FeMnGe (Pmmn, No. 59), (001)-plane biaxial strain: +1.6% by r2SCAN => V/N 14 Å^3/atom
CrRu5 (P-62m) by r2SCAN => V/N 13 Å^3/atom
Cu₄RuTa (F4̄3m, No. 216) by r2SCAN => V/N 13 Å^3/atom
TiVSi₄ (F222, No. 22), (001)-plane biaxial strain: +1.5% by MACE-MPA-0 (machine-learned potential) => V/N 14 Å^3/atom
C2N2O6S2 (C2/c), at 6 GPa by HSE06+D3(BJ) => V/N 11 Å^3/atom
Al₄AgMgBa₂ (C2/m, No. 12) by PET-OMat-S (machine-learned potential) => V/N 29 Å^3/atom
Ti2W2C3 (R-3m) by r²SCAN+D3(BJ) => V/N 11 Å^3/atom
CdHgSeTe (P4/nmm) by r2SCAN => V/N 26 Å^3/atom
TlGaSeTe (R3m) by r²SCAN+D3(BJ) => V/N 30 Å^3/atom
Ta₄Ge₃P (R3̄m, No. 166) by PBEsol => V/N 17 Å^3/atom
C2H3As (Cmc21) by vdW-DF2 => V/N 15 Å^3/atom
cesium hexabromotantalate(V) (CsTaBr₆) (C2/m, No. 12) by vdW-DF-C09 (remark: doubtful: it relaxed to a cell whose proportions differ from the given one's by over 8%) => V/N 33 Å^3/atom
Pb₃ZnIr₄Ca₂ (P4̄m2, No. 115) by r2SCAN => V/N 22 Å^3/atom
Ti₅S₄Se₆ (C2/m, No. 12) by r²SCAN+D3(BJ) => V/N 21 Å^3/atom
In2AlPAs2 (Pm), +2% uniaxial strain along [001] by MACE-MPA-0 (machine-learned potential) => V/N 27 Å^3/atom
Ba2BiBr (R-3m) by PBEsol+D3(BJ) (remark: doubtful: it relaxed to a cell whose proportions differ from the given one's by over 8%) => V/N 38 Å^3/atom
monoclinic benzene (C₆H₆) (P2₁/c, No. 14), at p = 0.5 GPa by PET-OMAD-S+D3(BJ) (machine-learned potential) => V/N 8 Å^3/atom; vs experimental value: C6H6 (P21/c) at ambient pressure: volume = 8.31 Å³/atom (120 K, diffraction)
Al₄W (I4/m, No. 87) by LDA => V/N 15 Å^3/atom
Mo₆Ti₇ (R3̄m, No. 166) by MACE-MPA-0 (machine-learned potential) => V/N 17 Å^3/atom
iron(II) sulfide (FeS) (P6̄m2, No. 187), at p = 12 GPa by SevenNet-l3i5 (machine-learned potential) (remark: not the ground state) => V/N 12 Å^3/atom; vs experimental value: FeS (P-62c) at ambient pressure: volume = 15.08 Å³/atom (294 K, diffraction)
Pb₂SnSe₃ (P3̄m1, No. 164) by PBEsol => V/N 28 Å^3/atom
C49 zirconium disilicide, (010)-plane biaxial strain: -1% by r2SCAN => V/N 17 Å^3/atom; vs experimental value: unstrained ZrSi2 (Cmcm): volume = 16.71 Å³/atom (diffraction)
Co₅Mo (Cmmm, No. 65) by PBEsol => V/N 11 Å^3/atom
NbCo6Mo (P4/mmm) by SevenNet-l3i5 (machine-learned potential) => V/N 12 Å^3/atom